Computed values

Compound & Symmetry & System & Functional & Result & lab value \\
\hline
TaNb3PN3 & Cm & - & PET-OMAD-S (machine-learned potential) & v$_t$ (polycrystal) 4.139 km/s; elastic Debye temperature θ$_D$ 599.2 K & - \\
Cd5ZnS4Te2 & P3m1 & - & HSE & volume 27.6 Å3/atom & - \\
cubic MnAl$_4$ & Im$\bar{3}$m, #229 & - & TPSS & density of states within about 0.4 eV of the Fermi energy 0.438 states/eV per atom; largest atomic spin magnetic moment 1.181 μ_B & - \\
rhombohedral Pb$_5$SiC$_2$ & R3m, #160 & - & DFT-LDA & density of states within about 0.2 eV of the Fermi energy 0.229 states/eV per atom & - \\
Al7P2As3Sb2 & R3m & - & GW (G0W0 from r²SCAN) & calculated min. direct gap 1.657 eV & - \\
cubic YPt$_5$ & F$\bar{4}$3m, #216 & - & r²SCAN & volume 17.4 Å3/atom & - \\
Mo2Co2PtNi & P4/mmm & - & r²SCAN & volume 13.0 Å3/atom & - \\
Cd3HgS3Se & R3m & - & GGA-PBEsol & elastic Debye temperature θ$_D$ 192.8 K & - \\
CaBeSbH & P3m1 & - & GGA-PBEsol & elastic Debye temperature θ$_D$ 410.7 K & - \\
γ′-Pt$_3$Al & - & -1.2% equibiaxial strain in (001) & GGA-PBEsol & volume 14.4 Å3/atom & - \\
ZrSi2 & Cmcm & +1.5% uniaxial strain along [100] & DFT-LDA & density of states within about 0.2 eV of the Fermi energy 0.269 states/eV per atom & - \\
orthorhombic Hf$_2$N$_2$S & Immm, #71 & [010] axis strained uniaxially by -2.4% & GGA-PBEsol & σ$_{uniaxial}$ (tensile > 0) -5.718 GPa & - \\
monoclinic NbW$_3$Al$_4$ & Pm, #6 & - & MACE-MPA-0 (machine-learned potential) & bulk elastic modulus 183 GPa & - \\
HfTiSn & I4mm & - & DFT-LDA & volume 19.0 Å3/atom & - \\
wurtzite cadmium selenide & P6$_3$mc, #186 & - & GGA-PBEsol & volume 28.0 Å3/atom & volume = 28.05 Å³/atom (diffraction) \\
monoclinic La$_2$SeSPo & Cm, #8 & - & DFT-LDA & volume 30.8 Å3/atom & - \\
CaHgI2 & R-3m & +4.5% biaxial strain in the (11-20) plane, other dimensions held & rev-vdW-DF2 & calculated bandgap energy 3.44 eV & - \\
Fr2CuAgTiTe4 & C222 & - & DD-RSH-CAM & calculated bandgap energy 2.24 eV & - \\
tetragonal CuAgB$_2$S$_4$ & I$\bar{4}$, #82 & +2.4% equibiaxial strain in (100) & r²SCAN & wavenumber of the lowest-lying optical phonon at the Brillouin zone centre (negative if imaginary) 63.73 cm-1 & - \\
tetragonal Co$_2$HfSi$_2$ & I4/mmm, #139 & - & RPA@r²SCAN & enthalpy of formation -0.61 eV atom⁻¹ & - \\
AlSiCN & P3m1 & -1.6% uniaxial strain along [11-20] & PET-OMAD-S (machine-learned potential) & strain energy 3.339 meV/atom; σ$_{uniaxial}$ (tensile > 0) -6.240 GPa & - \\
tetragonal MnGaGe & P4/nmm, #129 & uniaxial ε_[100] = -2.4%, ε$_⊥$ = 0 & r²SCAN & magnetization M 0.97 μ_B/atom & unstrained MnGaGe (Cu2Sb type, P4/nmm): saturation moment per atom = 0.553 μB \\
rhombohedral CsNa$_2$LaBr$_6$ & R3, #146 & - & GGA-PBEsol & enthalpy of formation -1.90 eV atom⁻¹ & - \\
wolframite-type GaTaO4 & P2/c & -1% uniaxial strain along [100] & DD-RSH-CAM & calculated min. direct gap 6.626 eV & - \\